AgBa2Cd3Ge4 (C222)
functional: HSE06
volume: 24.6 Å³/atom

K3PbSe3 (C2/m)
functional: WC
volume: 34.0 Å³/atom

AgAlSe4Zn2 (I-42m)
functional: vdW-DF3-opt2
volume: 23.5 Å³/atom

Be2S3Se2TeZn4 (Cm)
functional: r²SCAN
volume: 20.2 Å³/atom

C4NbSiTi2 (P3m1)
functional: HSE06
volume: 12.5 Å³/atom

AgCuMo5Ti (Pmm2)
functional: PBEsol
volume: 15.0 Å³/atom

MoNb2Zr (P4/mmm)
functional: LAK
volume: 19.5 Å³/atom

NiPt2Ru3 (P4/mmm)
functional: MACE-MPA-0 (machine-learned potential)
volume: 14.0 Å³/atom

Al2CaGe2 (P4/nmm)
functional: r²SCAN
volume: 21.0 Å³/atom
expt.: Al2CaGe2 (P-3m1): volume = 21.68 Å³/atom (293 K, diffraction)

CdHgSe2 (Cm)
functional: PBEsol
volume: 28.5 Å³/atom

Sn3Si5 (R3m)
functional: PBEsol
volume: 24.9 Å³/atom

Ag5Sn2 (P4/mmm)
functional: MACE-MPA-0 (machine-learned potential)
volume: 21.2 Å³/atom

HfIr6Sc3Zr2 (C2/m)
functional: PBEsol
volume: 16.8 Å³/atom

Cu2K2S4Th (C2/m)
functional: r²SCAN
volume: 23.2 Å³/atom

Cd2HgZnS4 (P-4m2)
functional: GAM
volume: 25.5 Å³/atom

As2CdCs2Mg (P-4m2)
functional: HSE06
volume: 31.9 Å³/atom

CoIrV (P63/mmc), +1.5% (0001) biaxial strain
functional: MACE-MPA-0 (machine-learned potential)
volume: 12.8 Å³/atom

Mo3Ru2Cu3 (P-4m2)
functional: PET-OMat-S (machine-learned potential)
volume: 13.9 Å³/atom

MgTiZn (P4/nmm)
functional: N12
volume: 17.2 Å³/atom

Ag2SeTe2 (C2/m)
functional: r²SCAN
volume: 26.4 Å³/atom

Cd3Hg2S5 (R3m)
functional: HSE06
volume: 25.7 Å³/atom

Ga3SSbSe4Te (Cm)
functional: PET-MAD-S 1.6 (machine-learned potential)
volume: 28.1 Å³/atom

Ge3PtSr (Fmm2)
functional: SevenNet-l3i5 (machine-learned potential)
volume: 21.3 Å³/atom

Al2OY4 (I4/mmm)
functional: LDA
volume: 22.6 Å³/atom